DFT results

Task: estimate the r2SCAN+rVV10 result for InScS3 [I41/amd].
Answer: ρ_calc 3.68 g/cc, energy relative to competing phases 33 meV per atom and cohesive energy of the solid 4.66 eV per atom

Q: What does HSE06 give for alpha-cuprous aluminum tetrachloride?
A: The calculated band gap Eg is 4.49 eV.
As measured, it has an optical gap of 4.3 eV (powder, diffuse reflectance edge).

Task: estimate the r2SCAN result for a (110)-oriented Ga31BiO48 surface [P1].
Answer: E_surf 1.23 J m-2

Q: What does r2SCAN give for Sn3Zr5N [P63/mcm]?
A: The bulk elastic modulus is 127 GPa.

Q: What does the RPA on the volume (on r2SCAN's orbitals) give for K2AuGa [R3m]?
A: The RPA atomic volume is 37.62 Å^3/atom.

Q: What does HSE06 give for Ti15PdPb16O48 [I4mm]?
A: The calculated band gap Eg is 2.19 eV.

Q: What does r2SCAN+rVV10 give for WSn11Pb4Te16 [I4/mmm]?
A: The mean atomic volume is 31.9 Å^3/atom.

Task: estimate the r2SCAN+rVV10 result for Br(i) in BiZnBaAs [I4/mmm].
Answer: binding energy Eb of one inserted Br atom -0.24 eV, V(host + one Br atom) − V(host) 60.5 Å^3 and ΔM_tot of the cell on adding one Br atom 0.00 μB

Task: estimate the HSE06 result for a neutral O vacancy in La3GaO6 [Cmc21].
Answer: change in net magnetic moment per vacancy 0.00 μB

Task: estimate the r2SCAN result for Nb12Sr14O42N [P-1] (non-spin-polarized).
Answer: mean atomic volume 13.1 Å^3/atom

Q: What does r2SCAN+rVV10 give for Al3PdLu3Ge2 [P-62m]?
A: The mean atomic volume is 18.5 Å^3/atom.

Q: What does r2SCAN+rVV10 give for LaGe [Cmcm]?
A: The magnetic moment is 0.00 μB per atom.